MgCd2Cu3O6 (P3m1)
functional: MACE-MPA-0 (machine-learned potential)
remark: without LO-TO splitting
highest Γ-point phonon frequency: 514 1/cm

LuV$_4$Si$_2$ (lutetium vanadium silicide) (P4$_2$/mnm, no. 136)
functional: PBE
a-axis length: 8.129 Å
unit-cell edge length c: 3.309 Å

manganese diboride (P6/mmm, no. 191), +0.8% (0001) biaxial strain
functional: r2SCAN
magnetic moment per atom: 0.00 μB per atom
lab value: unstrained MnB2 (AlB2 type, P6/mmm): saturation moment per atom = 0.0633 μB

W$_3$ReO$_{12}$ (tungsten rhenium oxide) (Pmm2, no. 25)
functional: PBE
D(E) averaged from about 0.4 eV below to about 0.4 eV above E$_F$: 0.143 states/eV per atom

intermetallic VFe$_2$Co (P4/mmm, no. 123), -1.5% [100] uniaxial strain
functional: rev-vdW-DF2
remark: doubtful
magnetic moment per atom: 1.05 μB per atom

L12 NiPt$_3$ (Pm-3m, no. 221)
functional: LDA
remark: not the ground state; doubtful
magnetic moment per atom: 0.21 μB per atom

Hf$_3$ZrO$_8$ (hafnium zirconium oxide) (P-4m2, no. 115), ε$_{biax}$ = +1.6% in the (100) plane, all other strains zero
functional: PBEsol
calculated lowest direct bandgap: 4.233 eV

Ti$_2$SiGe (Pmmm, no. 47), -3% (001) biaxial strain
functional: PBE
maximum first-shell bond length around silicon: 2.958 Å
strain component in the direction normal to (001): 4.020 %

lutetia (P-3m1, no. 164)
functional: PET-OMat-S (machine-learned potential)
lowest ω$_{opt}$(Γ) (< 0 if imaginary): 100.8 1/cm

copper barium tin selenide (Ama2, no. 40), -2.4% (100) biaxial strain
functional: PBE
calculated lowest direct bandgap: 0.446 eV
lab value: unstrained BaCu2SnSe4 (Ama2): band gap = 1.72 eV (powder)

MgMn$_3$F$_8$ (magnesium manganese fluoride) (Immm, no. 71)
functional: HSE06
calculated band-gap energy: 4.93 eV

Sn$_4$C$_9$Si$_3$ (P3m1, no. 156), external pressure of 4 GPa
functional: PBE
D(E) averaged from about 0.4 eV below to about 0.4 eV above E$_F$: 0.170 states/eV per atom